{"compound": "Ag2ZnSnTe3S", "space_group": "Cm, monoclinic", "system": "(130) slab", "method": "r2SCAN+rVV10", "surface formation energy [J m⁻²]": 0.42}
{"compound": "Sc8Se3S4", "space_group": "C2/m, monoclinic", "system": "(010) slab", "method": "r2SCAN", "remark": "on the Sc4SeS2 side of (010), next to Sc", "r2SCAN activation energy for dissociation of adsorbed H2 [eV]": 0.35, "r2SCAN activation energy for H2 dissociation from the gas phase [eV]": 0.147, "final-state energy for H2 dissociation onto adjacent sites (r2SCAN) [eV]": -1.24, "H2 dissociation TS energy (r2SCAN) [eV]": 0.15}
{"compound": "AuIn7Nb8F48", "space_group": "R-3, rhombohedral", "method": "r2SCAN", "theoretical density [g/cm^3]": 3.68, "decomposition energy ΔE_d (compound minus competing phases) [meV/atom]": 66, "E_coh per atom [eV per atom]": 4.71}
{"compound": "Y2CoSn6", "space_group": "Cmmm", "system": "compare: mixture", "method": "RPBE", "V_RPBE [A^3/atom]": 25.21, "energy of formation E_f at the RPBE level [eV per atom]": -0.375}
{"compound": "2H-LiNbSe2", "space_group": "P63/mmc, hexagonal", "method": "HSE06", "volume [A^3/atom]": 17.9}
{"compound": "ordered Mg0.0625Cd0.9375Se", "space_group": "Im-3m, cubic", "method": "B3LYP", "theoretical density [g/cm^3]": 6.41, "decomposition energy ΔE_d (compound minus competing phases) [meV/atom]": 235}
{"compound": "BaAg2GeS4", "space_group": "I222", "method": "r2SCAN", "theoretical density [g/cm^3]": 4.81, "E_coh per atom [eV per atom]": 3.87, "expt.": "BaAg2GeS4 (tetragonal, I-42m): density = 4.898 g/cm³ (calculated from X-ray cell)"}
{"compound": "beta-dirubidium oxalate", "method": "HSE06", "calculated E_g (direct) [eV]": 4.69, "calculated electronic band gap E_g with SOC included [eV]": 4.69}
{"compound": "CaNd5In3", "space_group": "P-62m, hexagonal", "system": "(10-10) slab", "method": "the study of a molecule's splitting in DFT (r2SCAN, on a path from the gas that only a learned potential relaxed)", "remark": "on the CaNdIn side of (10−10)", "r2SCAN activation energy for H2 dissociation from the gas phase [eV]": 0}
{"compound": "Ag2MgGeTe4", "space_group": "I-42m, tetragonal", "system": "(001) slab", "method": "r2SCAN", "remark": "on (001), next to Ag and Te", "r2SCAN activation energy for H2 dissociation from the gas phase [eV]": 1.704, "final-state energy for H2 dissociation onto adjacent sites (r2SCAN) [eV]": 1.62, "H2 dissociation TS energy (r2SCAN) [eV]": 1.70}
{"compound": "AgCdInPo3", "space_group": "Cm, monoclinic", "method": "r2SCAN+rVV10", "remark": "with spin-orbit coupling", "decomposition energy ΔE_d (compound minus competing phases) [meV/atom]": 62}
{"compound": "LiIrGa", "space_group": "P63/mmc", "system": "(10-10) surface", "method": "r2SCAN", "WF [eV]": 3.36}
{"compound": "ordered GeSe0.5S0.5", "space_group": "Pmc21, orthorhombic", "method": "evGW0", "calculated energy gap [eV]": 1.77, "expt.": "GeSe0.5S0.5 (alloy, Pnma): band gap = 1.38 eV (polarised absorption and photoreflectance)"}
{"compound": "Nb8Re", "space_group": "I4/mmm, tetragonal", "system": "(301) slab", "method": "r2SCAN", "WF [eV]": 4.52}
{"compound": "cubic SrVO3", "space_group": "Pm-3m", "method": "r2SCAN", "lowest intraband plasma frequency over all polarization directions [eV]": 3.27, "maximum plasma frequency over all directions [eV]": 3.27, "plasma frequency for light polarized along a [eV]": 3.27, "ω_p (E ∥ b) [eV]": 3.27, "ω_p,c [eV]": 3.27, "rms group velocity of electrons at the Fermi energy [10⁵ m/s]": 4.14}
{"compound": "K2Ca2Si2O7", "space_group": "P63/mcm, hexagonal", "method": "r2SCAN", "theoretical density [g/cm^3]": 2.76, "decomposition energy ΔE_d (compound minus competing phases) [meV/atom]": 61, "E_coh per atom [eV per atom]": 5.60}
{"compound": "calcium indium sulfide", "space_group": "Pnma, orthorhombic", "method": "r2SCAN+rVV10", "formation energy of the most stable exchange antisite pair [eV]": 1.58}
{"compound": "Fe5Ge", "space_group": "P-3m1, trigonal", "system": "(01-12) slab", "method": "r2SCAN", "surface formation energy [J m⁻²]": 2.06}
{"compound": "ordered Mg0.5Hg0.5Te0.75Se0.25", "space_group": "C2, monoclinic", "method": "HSE06", "calculated E_g (direct) [eV]": 1.54, "calculated electronic band gap E_g with SOC included [eV]": 1.32}
{"compound": "La3Sc5O12", "space_group": "Ia-3d, cubic", "system": "manganese on the scandium site", "method": "r2SCAN, against HSE06's band edges", "donor ionization energy ΔE_D from the conduction band edge [eV]": 2.59, "acceptor ionization energy ΔE_A from the valence band edge [eV]": 3.00, "distance of the deepest charge transition level from the closer band edge [eV]": 2.59}
{"compound": "calcite-type indium(III) borate", "space_group": "R-3c, rhombohedral", "method": "r2SCANh", "ΔE_f [eV per atom]": -2.31}
{"compound": "Ag2CdSiTe2Se2", "space_group": "C2", "method": "r2SCAN", "theoretical density [g/cm^3]": 5.57, "E_coh per atom [eV per atom]": 2.96}
{"compound": "ordered CuCd0.125Zn1.875AlS4", "space_group": "I-4, tetragonal", "method": "B3LYP", "volume [A^3/atom]": 20.2}
{"compound": "W3Al4Ge2", "space_group": "C2, monoclinic", "method": "r2SCAN", "net spin moment [μ_B/atom]": 0.00}
{"compound": "UReB3", "space_group": "P63/mmc, hexagonal", "system": "(10-13) slab", "method": "r2SCAN", "surface formation energy [J m⁻²]": 3.01}
{"compound": "CdZn2Te3", "space_group": "Cc, monoclinic", "method": "HSE06 with spin-orbit coupling where it matters, at 300 K", "hole density-of-states effective mass (HSE06) [m_e]": 0.68}
{"compound": "KNaZnAs2O7", "space_group": "P21/c, monoclinic", "method": "r2SCAN", "net spin moment [μ_B/atom]": 0.00}
{"compound": "ZnBeTe2", "space_group": "I-42d, tetragonal", "method": "HSE06 with spin-orbit coupling where it matters, averaged at 300 K, over all directions", "direction-averaged hole mass from HSE06 [m_e]": 0.43}
{"compound": "Ti2MoIn", "space_group": "Fm-3m, cubic", "method": "r2SCAN, with faces that a learned potential relaxed and DFT didn't", "5 nm particle formation energy from slabs optimized with a machine learning potential rather than DFT [eV per atom]": 0.100}
{"compound": "Pd5B", "space_group": "P21/c, monoclinic", "method": "r2SCAN", "ΔE_f [eV per atom]": -0.23}
{"compound": "Y12Co5Bi", "space_group": "Immm, orthorhombic", "method": "r2SCAN", "volume [A^3/atom]": 25.1}
{"compound": "TlGa15Mo8O48", "space_group": "Fmm2, orthorhombic", "method": "r2SCAN", "volume [A^3/atom]": 10.5}